1. BiTi<sub>2</sub>Nb<sub>2</sub>Sb in #107: r²SCAN E<sub>form</sub> -0.15 eV atom⁻¹
2. NbGa<sub>4</sub>Se<sub>8</sub> in #12: N12 (remark: doubtful: it includes the strain energy of another functional's geometry) E<sub>form</sub> -0.47 eV atom⁻¹
3. Ti2Cr in I4/mmm, +3% biaxial strain in the (001) plane: MACE-MPA-0 (machine-learned potential) atomic volume 15.4 Å³ per atom
4. NiCu in #51, in the unit cell of CuPt: DFT-LDA theoretical band gap E<sub>g</sub> 0.00 eV
5. C<sub>12</sub>H<sub>36</sub>Cl<sub>12</sub>O<sub>6</sub>S<sub>6</sub>Tc<sub>3</sub> in #2, at 3 GPa: DFT-LDA max. atomic spin moment m<sub>s</sub> 2.183 Bohr magnetons
6. alpha-Bi<sub>2</sub>SeO<sub>5</sub>, applied [001]–[100] shear of +3.6%: vdW-DF-cx theoretical minimum direct energy gap 2.993 eV
7. Fe2Pd2Ni5 in C2/m, +3% biaxial strain in the (010) plane: r²SCAN theoretical band gap E<sub>g</sub> 0.00 eV
8. ReVSe<sub>4</sub> in #8: r2SCAN+D3(BJ) DOS within ~0.2 eV of E<sub>F</sub> 0.281 states/eV per atom
9. Sn<sub>7</sub>Ge<sub>7</sub>Si<sub>2</sub> in #156, under biaxial strain of -1% in the (10-10) plane: GGA-PBEsol theoretical band gap E<sub>g</sub> 0.00 eV
10. BiSbSe<sub>3</sub>, free-standing 2D crystal: GGA-PBEsol E<sub>vac</sub> − E<sub>VBM</sub> 5.56 eV
11. SnMoSSe3 in Pm: HSE (remark: doubtful: the average over energy may be far from the value at the Fermi level itself, and can even change the other way) DOS within ~0.2 eV of E<sub>F</sub> 0.197 states/eV per atom
12. HfMn2Ga5 in I4/mmm, spins ferromagnetic: LAK magnetization M 0.78 μB/atom
13. La3NiAl3Ge2 in P-62m: r²SCAN DOS within ~0.2 eV of E<sub>F</sub> 0.542 states/eV per atom
14. Al<sub>6</sub>N<sub>2</sub>P<sub>3</sub>Sb in #6: r²SCAN E<sub>form</sub> -0.66 eV atom⁻¹
15. Cu<sub>2</sub>Ni<sub>2</sub>Co in #164: PBEsol+DMFT maximum long-time d-shell magnetic moment in the paramagnetic phase 0.956 Bohr magnetons, largest instantaneous d-shell moment m<sub>inst</sub> 1.651 Bohr magnetons, ratio of the quasiparticle effective mass to the band mass 2.260
16. CuTl<sub>2</sub>Cl<sub>2</sub>Br<sub>2</sub> in #139, (110) in-plane biaxial strain of +2%, no out-of-plane cell relaxation: r²SCAN DOS within ~0.2 eV of E<sub>F</sub> 0.505 states/eV per atom, total energy per atom referenced to zero strain 3.531 meV per atom, mean in-plane stress (negative in compression) 1.024 GPa
17. FeBr<sub>3</sub> (ferric bromide) in #148: HSE (remark: not the ground state) max. atomic spin moment m<sub>s</sub> 4.098 Bohr magnetons [lab value: ordered moment 4.9 μB (single crystal, for Fe, 4.8 K, single-crystal neutron diffraction)]
18. MgPd4Zn2Ga in Cmmm: r²SCAN DOS within ~0.4 eV of E<sub>F</sub> 0.299 states/eV per atom, energy relative to the P4/mmm ordering -0.137 meV per atom
19. In<sub>3</sub>Al<sub>4</sub>AsBi<sub>6</sub> in #160, uniaxial strain ε = +1.6% along [0001]: r²SCAN cell length a 4.536 angstrom, unit-cell parameter c 79.45 angstrom, density 6.267 g/cm3, mean nearest-neighbour distance 2.770 angstrom, shortest bond length from Al to its first coordination sphere 2.771 angstrom, longest Al–X distance (X = first-shell neighbor) 2.785 angstrom
20. HgCs in #221: MACE-MPA-0 (machine-learned potential) K<sub>0</sub> 5 GPa
21. Pb<sub>4</sub>S<sub>2</sub>SeTe in #156: DFT-LDA theoretical minimum direct energy gap 0.756 eV
22. CuFe<sub>2</sub>Ba<sub>3</sub>O<sub>8</sub> in #47: GGA-PBEsol DOS within ~0.4 eV of E<sub>F</sub> 0.274 states/eV per atom, spin polarization near the Fermi level -31.03 %, max. atomic spin moment m<sub>s</sub> 2.923 Bohr magnetons
23. Al<sub>2</sub>Sc<sub>3</sub>N<sub>5</sub> in #119: MGGAC average electron effective mass 0.90 m_0
24. ZnLiNaS<sub>2</sub> in #156: HSE atomic volume 18.4 Å³ per atom
25. Ag<sub>3</sub>Au<sub>2</sub>Y<sub>3</sub> in #189: SCAN (remark: doubtful: it includes the strain energy of another functional's geometry) E<sub>form</sub> -0.71 eV atom⁻¹
26. Al<sub>3</sub>S<sub>4</sub> in #12: PET-OMat-S (machine-learned potential) min. optical phonon freq. at Γ (imag. as negative) 134.9 cm-1
27. In2Ga5PSb6 in R3m, +1.2% uniaxial strain along [0001]: r²SCAN atomic volume 29.6 Å³ per atom
28. Hg<sub>2</sub>GeSiAs<sub>4</sub> in #1: GGA-PBEsol theoretical band gap E<sub>g</sub> 0.00 eV
29. C<sub>18</sub>H<sub>4</sub>F<sub>4</sub>N<sub>4</sub>Te<sub>4</sub> in #2: rVV10 (remark: without LO-TO splitting) highest-frequency Γ mode without LO–TO splitting 3122 cm-1
30. Ga<sub>5</sub>In<sub>3</sub>P<sub>5</sub>As<sub>3</sub> in #25: MACE-MPA-0 (machine-learned potential) elastic Debye temperature θ<sub>D</sub> 307.8 K
31. GaTaO<sub>4</sub> (gallium tantalate) in #1: GGA-PBEsol (remark: doubtful) directionally averaged hole effective mass (harmonic mean) 3.235 m_0
32. Mo<sub>3</sub>C<sub>2</sub> in #127: r²SCAN atomic volume 11.0 Å³ per atom